Neutral nitrogen on the carbon site (N_C) in C₃NTi₄ (space group Pm-3m) (supercell size: 32 atoms) was studied in DFT (PBEsol), where its mean outward shift of the defect site's first shell of neighbours equals 0.003 Å and its largest shift of a host atom equals 0.011 Å.
Within DFT (PBEsol), a neutral vacancy on the silicon sublattice (V_Si) (site 1 of 3) in ordered Ge₁.₅Si₁.₅N₄ (space group Pm) (supercell size: 28 atoms) is found to have a net spin moment of the cell of 4 μB.
Within DFT-LDA, the (11-20) surface of KYF4 (space group R-3m) (5.9 Å film) is found to have a surface energy of 0.66 J/m².
Within PET-OMat-S (machine-learned potential), ordered Zr₀.₂₅Ti₀.₇₅CoSb (space group P-43m) is found to have a volume of 17.5 Å³ per atom.
Cu3Zn2Pd (space group P-3m1) was studied in PET-MAD-S 1.6 (machine-learned potential), where its highest zone-centre vibration of the computed cell equals 227.3 cm⁻¹.
the Co₄Cu(001) surface (space group Immm) (18.2 Å thin film) was studied in DFT-LDA, where its density of states within about 0.2 eV of the Fermi level equals 1.022 states/eV per atom, its spin polarisation near the Fermi level equals -70.64 % and its largest spin moment on one atom equals 1.792 μB.
Within DFT (PBEsol), the (110) surface of zinc-blende InP (space group F-43m) (8.3 Å film) is found to have a surface energy of 0.67 J/m². In experiments on it, the surface energy is 0.86 J/m² (single crystal, (110) face, indentation bend fracture).
Within PBE0, ordered Sn₀.₇₅Si₀.₂₅O₂ (space group R-3) is found to have a calculated band gap of 3.33 eV.
Within DFT-LDA, antimony on the silicon site (Sb_Si) in beta-trisilicon tetranitride (space group P6₃/m) (1-in-12 replacement) (remark: doubtful) is found to have a net spin moment of the cell of 0.500 μB and a largest spin moment on one atom of 0.131 μB.
Within DFT (PBEsol), antimony on the tin site (Sb_Sn) (site 4 of 5) in Ge₆SiSn₅ (space group P3m1) (Sb doping level: 20%) (remark: doubtful) is found to have a lattice constant c of 20.77 Å.
the zinc blende gallium monophosphide(110) surface (11.5 Å thin film) was studied in r2SCAN meta-GGA, where its ionization potential equals 5.56 eV. Measurements on it find an ionisation energy of 6.01 eV ((110) face).
the beta-tritin tetranitride(0001) surface (space group P6₃/m) (3.4 Å thin film) was studied in DFT (PBEsol), where its mean distance to the nearest neighbour equals 2.012 Å, its distance between the film's outermost nuclei equals 3.017 Å and its shortest distance between two atoms equals 1.997 Å.
Within PET-OMAD-S (machine-learned potential), the ordered InP₀.₅Sb₀.₅(11-20) surface (space group R3m) (8.8 Å thin film) is found to have a surface energy of 0.44 J/m².
Within r2SCAN meta-GGA, carbon on the nitrogen site (C_N) in MoN₂Zr (space group P-6m2) (1-in-18 replacement) is found to have a substitution energy of 0.84 eV.
aluminium orthophosphate (AlPO₄) (space group P2₁) was studied in HSE06@PBE, where its calculated band gap equals 7.21 eV. In experiments on AlPO4 (phase not stated), the optical gap is 8.1 eV.
Chlorine on the selenium site (Cl_Se) in Mg₄P₂Se (space group P4/mmm) (1-in-4 replacement) was studied in DFT-LDA, where its substitution energy equals -1.34 eV.
Within rev-vdW-DF2, a 2D form of HSi₃ (space group P-3m1) (2 ML) is found to have a mean electron effective mass of 0.22 electron masses.
RuNi2Si6 (space group I4/mmm) was studied in DFT (PBEsol) (remark: doubtful: it includes the strain energy of another functional's geometry), where its formation energy equals -0.41 eV per atom.
Within PET-OMat-S (machine-learned potential), CoNiSi₂Ti₂ (space group Pmn2₁) is found to have a formation energy of -0.82 eV per atom.
Within PBE+D3(BJ), Se₄SnV (space group C2/m) is found to have a net magnetic moment of 0.13 μB per atom.
the ordered Ga₀.₅Al₀.₅N(010) surface (space group Cm) (4.8 Å thin film) was studied in PET-OMAD-S (machine-learned potential), where its surface energy equals 2.15 J/m².
Within LAK, neutral oxygen in an interstitial position (Oᵢ) in barium boride (BaB₆) (space group R-3m) (in-plane strain: +3% biaxial, plane: (111), cell size: 28 atoms, μ_Ba at the Ba-rich limit) (remark: doubtful: it includes the strain energy of another functional's geometry) is found to have a formation energy of -1.81 eV.
Within DFT (PBE), zinc metatitanate (ZnTiO₃) (space group Pna2₁) is found to have a lowest optical phonon at the zone centre (negative if imaginary) of 60.58 cm⁻¹.
Within DFT-LDA, the (110) surface plane of ditantalum pentoxide (Ta₂O₅) (space group Cmmm) (3.7 Å thin film) is found to have an ionization potential of 7.05 eV.
Within DFT (PBEsol), arsenic on the germanium site (As_Ge) in Ge₂Ru₂Th (space group I4/mmm) (1-in-10 replacement) is found to have a density of states within about 0.4 eV of the Fermi level of 0.480 states/eV per atom.
the AgInLiPd(110) surface (space group F-43m) (6.8 Å thin film) was studied in MACE-MPA-0 (machine-learned potential), where its surface energy equals 0.83 J/m².
Within PBE0, a neutral native germanium interstitial (Geᵢ) in Ge₄N₄OS (space group Cm) (supercell size: 30 atoms) (remark: doubtful) is found to have a calculated widest gap near the Fermi level of 2.854 eV.
A 2D form of Bi₃SbTe₆ (space group Pm) (1L) was studied in HSE06@PBE, where its calculated band gap equals 1.36 eV.
A 2D form of ordered SnS₁.₅Se₀.₅ (space group Pmc2₁) (2 ML) was studied in DFT-LDA (remark: doubtful), where its ionization potential equals 6.61 eV.
Within PBE+D3(BJ), the (11-20) surface of Cd2AsCl (space group R3m) (8.8 Å film) is found to have an ionization potential of 5.18 eV.
A 2D form of Bi₂Sb₄Se₆Te₃ (space group C2/m) (1L) was studied in r2SCAN+D3(BJ), where its hole mass (harmonic mean over directions) equals 1.073 m_e.
Within r2SCAN meta-GGA, the HfIn₂MgO₆(11-20) surface (space group P-3m1) (3.5 Å thin film) is found to have a surface energy of 0.67 J/m².